Computed values

PBE+D3(BJ) run on orthorhombic InGaAlP₃ in Imm2, under biaxial strain of +3% in the (001) plane, other dimensions fixed finished: m_h* (harmonic average over directions) = 0.201 m_0
PBE+D3(BJ) run on rhombohedral InGaZnO₄ in R3m, (0001)-plane biaxial strain: +0.75% finished: electron band mass = 0.18 m_0; vs lab value: unstrained InGaZnO4 (R-3m): electron mass 0.2 m_e (Seebeck coefficient against carrier density)